First-principles data

DFT-LDA gives Y3Ni2Cu (P4/mmm) a DOS within ~0.2 eV of EF of 0.723 states/eV per atom. M06-SX gives Cd1 Hg2 S2 Se1 (R3m) a computed Eg (direct) of 0.768 eV and a directional harmonic mean hole mass ⟨1/mh*⟩⁻¹ of 0.183 m₀. Experiment gives unstrained Cu2ZnSnS4 (I-4) a thermal conductivity of 5.1 W/(m K) (single crystal, 295 K, 3-omega method). PET-OMat-S+D3(BJ) (machine-learned potential) gives Cu2ZnSnS4 (I-4) (-1.5% uniaxial strain along [001]) a mean phonon thermal conductivity κph at a temperature of 300 K of 9.786 W/(m·K), an in-plane (⊥ c) lattice thermal conductivity at 300 K of 9.792 W/(m·K), a c-axis κ_lat at 300 K of 9.775 W/(m·K) and an average lattice thermal conductivity of the isotopically pure crystal at 300 K of 9.958 W/(m·K). PET-OMAD-S+D3(BJ) (machine-learned potential) gives ZrSe5 (Cmcm) a polycrystalline shear modulus in the Voigt-Reuss-Hill approximation of 18.38 GPa, an E_VRH of 47.47 GPa and a Hill-averaged Poisson ratio of 0.291.